First-principles data

When hexagonal La2Cu3Ga6 (P-62m, No. 189) is calculated with DFT-PBEsol, the formation energy is -0.43 eV/atom.

When a neutral iron-on-magnesium antisite defect in tetragonal MgRuFeP2 (I-4m2, No. 119) (25-site supercell, all Δμ = 0 relative to the elemental phases) is calculated with DFT-PBEsol, the ΔEf is 2.14 eV.

We ran r2SCAN+rVV10 on orthorhombic Mg3Y2CuAu (Amm2, No. 38) and found that its formation energy is -0.34 eV/atom.

When the (110) surface of ZrSnTe4 (Imma) (5.6 Å film) is calculated with DFT-PBEsol (remark: doubtful), the average DOS within approximately ±0.2 eV of the Fermi level is 0.318 states/eV per atom.

When arsenic at the sulfur position (next to 1 In, 2 Mg and 1 Sc) in orthorhombic MgScInS4 (Imma, No. 74) (1 of 16 replaced) is calculated with r2SCAN+D3(BJ), the substitution energy E_sub is 3.06 eV.

We ran MACE-MPA-0 (machine-learned potential) on trigonal CoPt (P-3m1, No. 164) and found that its formation energy is 0.00 eV/atom. Experimentally, CoPt (P4/mmm) has a formation enthalpy of -25 kJ/mol (thermochemical compilation).

When tungsten at the zirconium position (site 1 of 3) in trigonal Zr10Si7 (P-31m, No. 162) (1 of 30 replaced) is calculated with r2SCAN+rVV10, the average DOS within approximately ±0.4 eV of the Fermi level is 0.504 states/eV per atom.

When the (100) surface of orthorhombic UPb2 (Cmmm, No. 65) (thickness t = 9.0 Å) is calculated with DFT-r2SCAN, the work function is 3.89 eV.

We ran DFT-PBEsol on As substituting for Bi in La2Sc2Bi2P (I4/mmm) (1 in 10) and found that its substitution energy E_sub is -0.19 eV.

When aluminum at the indium position in D019 Ni3In (1 of 6 replaced) is calculated with DFT-r2SCAN, the cell parameter a is 5.240 Å, the lattice parameter c is 4.167 Å, the average distance from the dopant site to its 12 nearest neighbors is 2.561 Å and the change in average atomic volume is -2.172 %.

When a neutral vacancy on the calcium sublattice in johachidolite (CaAlB3O7) (calculated in a cell of 48 atoms) is calculated with DFT (LDA), the theoretical largest gap near EF is 5.483 eV and the theoretical E_gap (HOMO-LUMO) is 0.000 eV.

When the (100) surface of YCu4As2 (P42/mnm) (11.0 Å film) is calculated with rMS-RPBEl, the theoretical energy gap is 0.00 eV.

When orthorhombic La4SbSe2S (Fmmm, No. 69) is calculated with PET-MAD-S 1.6 (machine-learned potential), the bulk modulus is 66 GPa.

We ran DFT-r2SCAN on Pt substituting for Cu in CuPS3 (P42/mnm) (12.5% Pt) and found that its cell parameter a is 5.329 Å, its lattice parameter c is 14.93 Å, its average distance from the dopant site to its 4 nearest neighbors is 2.359 Å and its change in average atomic volume is 0.587 %.

We ran DD-RSH-CAM on rhenium at the copper position in delafossite CuAlO2 (R-3m, No. 166) (1 of 16 replaced) and found that its net magnetic moment of the simulation cell (spin only) is 4 Bohr magnetons and its highest spin moment of any atom is 2.211 Bohr magnetons.

When silver at the mercury position in tetragonal HgZnO2 (I-42d, No. 122) (1 of 8 replaced) is calculated with BEEF-vdW, the substitution energy E_sub is 0.78 eV.

When a neutral Ta vacancy in Ti3TaN (Pm-3m) (40-atom cell) is calculated with DFT-r2SCAN, the average DOS within approximately ±0.4 eV of the Fermi level is 0.672 states/eV per atom.

We ran DFT-r2SCAN on antimony at the boron position in zinc-blende BAs (1 of 27 replaced) and found that its substitution energy E_sub is 5.81 eV.

When trigonal Ba2SnTe3 (P-3m1, No. 164) is calculated with DFT-r2SCAN (remark: doubtful), the direction-averaged hole mass mh (harmonic mean) is 0.751 m_0.

We ran DFT-r2SCAN on a neutral vacancy on the chromium sublattice in hexagonal CrIr3 (P6_3/mmc, No. 194) (calculated in a cell of 24 atoms) and found that its average DOS within approximately ±0.4 eV of the Fermi level is 0.836 states/eV per atom, its spin polarization near EF is 23.72 % and its highest spin moment of any atom is 2.112 Bohr magnetons.

When a neutral sulfur self-interstitial in monoclinic TaNb4Se2S2 (C2/m, No. 12) (calculated in a cell of 27 atoms) is calculated with DFT-r2SCAN, the average DOS within approximately ±0.4 eV of the Fermi level is 0.471 states/eV per atom.

We ran DFT-PBEsol on cubic MgPtNiAl (F-43m, No. 216) and found that its volume is 13.7 A^3/atom.

When cobalt at the mercury position in tiemannite (HgSe) (1 of 27 replaced) is calculated with DFT-r2SCAN, the cell parameter a is 6.160 Å, the average distance from the dopant site to its 4 nearest neighbors is 2.441 Å and the change in average atomic volume is -1.215 %.

We ran DFT-PBEsol on a neutral N vacancy (site 5 of 6) in Sc3AlN4 (P2/m) (32-atom cell, from the pure elements) and found that its ΔEf is 4.02 eV.

We ran SevenNet-0 (machine-learned potential) on a neutral Ge interstitial in La6Ge2AsTe3 (P-1) (36-atom cell, from the pure elements) and found that its ΔEf is 0.84 eV.

When tetragonal Ag2MnSiS4 (I-42m, No. 121) is calculated with LDA+U+SOC, the theoretical energy gap is 1.11 eV.

When the (110) surface of tetragonal IrRhNi2Al4 (P4/mmm, No. 123) (thickness t = 10.4 Å) is calculated with DFT-PBEsol, the average DOS within approximately ±0.2 eV of the Fermi level is 0.439 states/eV per atom.

When V4Se3S (Pm) is calculated with PET-OMat-S (machine-learned potential), the bulk modulus is 81 GPa.

We ran vdW-DF2 on molybdenum at the nickel position in awaruite (Ni3Fe) (1 of 24 replaced) (remark: doubtful) and found that its average DOS within approximately ±0.4 eV of the Fermi level is 1.032 states/eV per atom, its spin polarization near EF is -51.48 %, its net magnetic moment of the simulation cell (spin only) is 33.27 Bohr magnetons and its highest spin moment of any atom is 2.728 Bohr magnetons.

When the (11-20) surface of hexagonal CoCu2 (P-6m2, No. 187) (thickness t = 3.7 Å) is calculated with DFT-HSE06 (remark: doubtful: it includes the strain energy of another functional's geometry), the specific surface energy is 1.55 J m⁻².

When Sc substituting for La in fergusonite LaNbO4 (C2/c) (12.5% Sc) is calculated with DFT-HSE06, the theoretical largest gap near EF is 5.267 eV and the theoretical E_gap (HOMO-LUMO) is 5.267 eV. Experiment gives LaNbO4 (C2/c) an optical gap of 4.35 eV (from a fit that allows for excitons, at an unstated temperature, by diffuse reflectance, on a powder).

We ran DFT-HSE06 on triclinic MnFeCo3Ni2Pd (P-1, No. 2) (remark: doubtful: it includes the strain energy of another functional's geometry) and found that its energy relative to the composition-weighted average of MnFeCo3Ni3 and MnFeCo3Pd3 in their C2/m forms is 15.91 meV atom⁻¹.